First-principles data

| compound | symmetry | system | method | remark | result | expt. |
|---|---|---|---|---|---|---|
| Ca1 Cd1 Ge1 P2 | P6₃mc | - | DFT (PBE) | - | V/N 24.1 A^3/atom | - |
| Al2 B3 Sb5 | R3m | - | DFT (PBEsol) | - | ΔEf 0.35 eV/atom | - |
| chromium molybdenum oxide (Cr₂MoO₉) | P3̄m1 | - | DFT (PBE) | - | net spin moment 0.04 μB/atom | - |
| antifluorite Li2Te | Fm-3m | at 6 GPa | DFT (PBE) | - | lowest ω_opt(Γ) (< 0 if imaginary) 325.7 cm-1; average high-frequency dielectric constant 5.302; n∞ (orientational average) 2.303; signed birefringence (nε − nω) 0.000 | - |
| HfZrNb4 | F-43m | - | PET-OMat-S (machine-learned potential) | - | Hill-averaged shear modulus GH 20.28 GPa; Young's modulus (Voigt–Reuss–Hill average) 57.98 GPa; single-crystal elastic constant C11 156.3 GPa; single-crystal elastic constant C12 127.5 GPa; single-crystal elastic constant C44 25.53 GPa; Poisson's ratio (Voigt–Reuss–Hill average) 0.429 | - |
| AlNbO4 | P-4m2 | at 10 GPa | HSE06@PBE | - | theoretical Eg^dir 4.421 eV | - |
| Gd2 O1 Te2 | P2₁/c | - | PBE+U | - | maximum local spin moment 6.880 μ_B | - |
| Al3 As4 B1 | Amm2 | under biaxial strain of +1.5% in the (100) plane | PET-OMat-S+D3(BJ) (machine-learned potential) | - | energy difference ΔE with respect to the unstrained lattice 5.116 meV per atom; mean in-plane normal stress in the tension-positive convention 2.620 GPa | - |
| mercury zinc telluride (HgZn₄Te₅) | I4̄m2 | - | SevenNet-l3i5 (machine-learned potential) | - | V/N 30.9 A^3/atom | - |
| lanthanum titanium aluminum oxide (La₃Ti₂AlO₉) | P3̄m1 | [0001], [112̄0] shear strain component = +3% | DFT (PBEsol) | - | net spin moment 0.05 μB/atom | - |
| Zn2SnSiO6 | R3 | - | rigid-ion Morse (force field) | without LO-TO splitting | maximum zone-center phonon frequency (no LO-TO splitting) 834 cm-1 | - |
| Ga-Ag compound GaAg | Pm3̄m | - | DFT-LDA | - | ΔEf 0.04 eV/atom | - |
| Sr3FeV2O9 | P-3m1 | - | PBE+U | - | maximum local spin moment 4.230 μ_B | - |
| W-Mo compound WMo | Cmmm | under biaxial strain of -2% in the (100) plane | PET-OMat-S (machine-learned potential) | without LO-TO splitting | maximum zone-center phonon frequency (no LO-TO splitting) 262 cm-1 | - |
| As1 Ga1 In1 P1 | R3m | under biaxial strain of -1% in the (0001) plane | PET-OMat-S (machine-learned potential) | - | V/N 24.8 A^3/atom | - |
| α-quartz SiO₂ | P3₂21 | - | DFT (PBEsol) | - | lowest ω_opt(Γ) (< 0 if imaginary) 121.5 cm-1 | - |
| barium strontium titanium oxide (Ba₂SrTi₃O₉) | Amm2 | under biaxial strain of -1.2% in the (001) plane | DFT (PBEsol) | - | maximum first-shell Sr–neighbour separation r_max 2.922 Å; εzz (z normal to the (001) plane) 0.745 % | - |
| Al-Co compound AlCo | C2/m | - | DFT (PBE) | - | net spin moment 0.22 μB/atom | - |
| GeBiInTe4 | I-4m2 | - | AM05 | - | theoretical electronic band gap 0.00 eV | - |
| ZnSO4 | F-43m | - | r2SCAN+rVV10 | - | V/N 19.6 A^3/atom | ZnSO4 (Pnma): volume = 11.55 Å³/atom (diffraction) |
| Ag2In2SeTe3 | Pm | Pm order with 50% unlike pairs | r2SCAN+rVV10 | doubtful: it includes the strain energy of another functional's geometry | ΔEf -0.30 eV/atom | - |
| h-BN | - | pressure: 4.5 GPa | GW (G0W0 from PBE) | - | theoretical electronic band gap 4.51 eV | BN (hexagonal, P63/mmc) at ambient pressure: band gap = 5.96 eV (indirect) |
| chalcopyrite CuBS₂ | - | under biaxial strain of +2.4% in the (001) plane | DFT (PBEsol) | - | V/N 14.1 A^3/atom | - |
| tin selenide (SnSe₂) | P4₂/mnm | - | DFT (PBE) | - | V/N 29.6 A^3/atom | SnSe2 (P-3m1): volume = 25.73 Å³/atom (diffraction) |
| HgTe | P3221 | -0.75% uniaxial strain along [1-100] | DFT (PBEsol) | - | mean strain normal to the load axis 0.246 % | - |
| zinc mercury bromide (ZnHgBr₄) | - | two-dimensional structure, in-plane εxx = εyy = +2.4% | PET-MAD-S 1.6 (machine-learned potential) | without LO-TO splitting | maximum zone-center phonon frequency (no LO-TO splitting) 171 cm-1 | - |
| C3 Si2 Ti5 | C2/m | pressure: 3 GPa | DFT-LDA | - | theoretical electronic band gap 0.00 eV | - |
| Ni-Cu compound NiCu₂ | Immm | - | DFT (PBEsol) | - | ΔEf 0.02 eV/atom | - |
| Ga1 In3 Se2 Te2 | F222 | under biaxial strain of +0.75% in the (010) plane | MACE-MPA-0 (machine-learned potential) | - | energy difference ΔE with respect to the unstrained lattice 0.570 meV per atom; mean in-plane normal stress in the tension-positive convention 0.393 GPa | - |
| marcasite-type FeSe₂ | - | uniaxial [001] strain of +3%, laterally clamped | DFT-LDA | doubtful | lowest ω_opt(Γ) (< 0 if imaginary) 154.2 cm-1 | - |
| Bi4O4SeTe | C2/m | - | DFT (PBE) | - | theoretical electronic band gap 0.00 eV | - |
| iridium ruthenium silicide (IrRuSi₂) | Pmn2₁ | - | DFT-LDA | doubtful: it includes the strain energy of another functional's geometry | ΔEf -0.66 eV/atom | - |